Computed values

MgZnRh4O8 (space group F-43m) was studied in DFT (PBE) (remark: doubtful), where its average ε_∞ equals 8.097 and its direction-averaged n(0) equals 2.845.

Within r²SCAN+D3(BJ), willemite-II silicon nitride is found to have an average ε_∞ of 4.386. As measured, Si3N4 (P63/m) has an electronic permittivity of 4.

Within PBE+D3(BJ), Au2WS4 (space group P-42m) (remark: doubtful) is found to have an average ε_∞ of 7.227 and a direction-averaged n(0) of 2.688.

Within DFT (PBEsol), Al4AsP3 (space group P-43m, cubic) (remark: doubtful) is found to have an average ε_∞ of 8.629 and a direction-averaged n(0) of 2.937.

Within DFT (PBEsol), Cs2FI (space group P4/mbm) is found to have an average ε_∞ of 2.865, a direction-averaged n(0) of 1.692 and a linear birefringence (e-ray index minus o-ray index) of 0.072.

lithium metasilicate (space group Cmc21, orthorhombic) was studied in DFT (PBEsol), where its average ε_∞ equals 2.722 and its direction-averaged n(0) equals 1.650. Measurements on Li2SiO3 (Cmc21) find a refractive index of 1.584 (at 589 nm, least principal value).

Within DFT (r2SCAN), ZrSnO4 (space group Pmma) is found to have an average ε_∞ of 2.917 and a direction-averaged n(0) of 1.708.

Within DFT (PBE), Li2KAgF4 (space group I-4, tetragonal) is found to have an average ε_∞ of 2.309, a direction-averaged n(0) of 1.520 and a linear birefringence (e-ray index minus o-ray index) of -0.011.

Within DFT (PBEsol), Li4PH (space group I41/a, tetragonal) is found to have an average ε_∞ of 6.737 and a direction-averaged n(0) of 2.595.

InF3 (space group R-3c) was studied in DFT (PBEsol), where its average ε_∞ equals 2.355, its direction-averaged n(0) equals 1.535 and its linear birefringence (e-ray index minus o-ray index) equals 0.015. In experiments on it, the refractive index is 1.453 (at 589 nm, only one index listed).

YLuO3 (space group C2/m, monoclinic) was studied in r²SCAN+D3(BJ)-ATM, where its average ε_∞ equals 4.166 and its direction-averaged n(0) equals 2.041.

Sr2ZnTeO6 (space group Fm-3m, cubic) was studied in PBEsol+U, where its average ε_∞ equals 4.229, its direction-averaged n(0) equals 2.057 and its linear birefringence (e-ray index minus o-ray index) equals 0.000.

hafnium titanate (space group I41/a, tetragonal) was studied in DFT (PBE), where its average ε_∞ equals 5.797, its direction-averaged n(0) equals 2.408 and its linear birefringence (e-ray index minus o-ray index) equals -0.192. In the lab, HfTiO4 (orthorhombic, Pbcn) shows a refractive index of 2.08 (film, at 550 nm, as deposited, XPS Hf:Ti 0.48:0.52).

K4IBr2Cl (space group I4/mmm, tetragonal) was studied in DFT (PBE), where its average ε_∞ equals 2.948, its direction-averaged n(0) equals 1.717 and its linear birefringence (e-ray index minus o-ray index) equals -0.008.

Within DFT (PBEsol), rock-salt sodium bromide (space group Fm-3m, cubic) is found to have an average ε_∞ of 2.937, a direction-averaged n(0) of 1.714 and a linear birefringence (e-ray index minus o-ray index) of 0.000. As measured, it has an electronic permittivity of 2.62 (NaCl structure, square of refractive index) and a refractive index of 1.6412 (B1, at 589 nm).

Within DFT (r2SCAN), Li2BrCl (space group P4/mmm, tetragonal) is found to have an average ε_∞ of 3.016, a direction-averaged n(0) of 1.737 and a linear birefringence (e-ray index minus o-ray index) of -0.006.

Within DFT-LDA, Ba2TiSnO6 (space group Fm-3m, cubic) is found to have an average ε_∞ of 5.274, a direction-averaged n(0) of 2.296 and a linear birefringence (e-ray index minus o-ray index) of 0.000.

Within DFT (PBEsol), Zn5S4Te (space group I-4m2, tetragonal) (remark: doubtful) is found to have an average ε_∞ of 6.827 and a direction-averaged n(0) of 2.613.

Within DFT (PBE), TiGeO4 (space group Cmmm, orthorhombic) (remark: doubtful) is found to have an average ε_∞ of 6.027 and a direction-averaged n(0) of 2.455.

Within PBE+D3(BJ), SnGeS4 (space group I41/a) (remark: doubtful) is found to have an average ε_∞ of 6.598 and a direction-averaged n(0) of 2.569.

Within r²SCAN+D3(BJ), Ag4Br3Cl (space group P-43m, cubic) is found to have an average ε_∞ of 3.934, a direction-averaged n(0) of 1.984 and a linear birefringence (e-ray index minus o-ray index) of 0.000.

hafnium germanate (space group F222, orthorhombic) was studied in DFT (PBE), where its average ε_∞ equals 4.243 and its direction-averaged n(0) equals 2.060.

Within DFT (PBE), CaMg3F8 (space group Pm-3m, cubic) is found to have an average ε_∞ of 2.163, a direction-averaged n(0) of 1.471 and a linear birefringence (e-ray index minus o-ray index) of 0.000.

Na6AsPSe8 (space group P-4, tetragonal) was studied in DFT (PBEsol) (remark: doubtful), where its average ε_∞ equals 5.939.

Within DFT (PBE), SnTiO4 (space group Pmn21, orthorhombic) is found to have an average ε_∞ of 5.974.

Y2Sc2InGa2N7 (space group Imm2, orthorhombic) was studied in DFT (r2SCAN), where its average ε_∞ equals 8.636 and its direction-averaged n(0) equals 2.939.

CaCl2 (space group Fm-3m) was studied in DFT (PBEsol), where its average ε_∞ equals 3.221, its direction-averaged n(0) equals 1.795 and its linear birefringence (e-ray index minus o-ray index) equals 0.000. In experiments on CaCl2 (Pnnm), the refractive index is 1.52 (at 589 nm, 298 K).

Within DFT (r2SCAN), Li4Cd2SnGeS8 (space group Pm) is found to have an average ε_∞ of 4.621 and a direction-averaged n(0) of 2.150.

Na3Y3Se5S (space group Cm, monoclinic) was studied in DFT (r2SCAN), where its average ε_∞ equals 5.256 and its direction-averaged n(0) equals 2.293.

Within DFT (PBEsol), Sc3InGa2N6 (space group C2/m, monoclinic) is found to have an average ε_∞ of 9.072 and a direction-averaged n(0) of 3.012.

Within DFT (PBE), ZnSiN2 (space group R3m) (remark: doubtful) is found to have an average ε_∞ of 6.302.

Within DFT (PBE), zinc-blende boron phosphide (space group F-43m, cubic) is found to have an average ε_∞ of 9.191, a direction-averaged n(0) of 3.032 and a linear birefringence (e-ray index minus o-ray index) of 0.000. Experiment gives it an electronic permittivity of 8.6 (zincblende) and a refractive index of 3.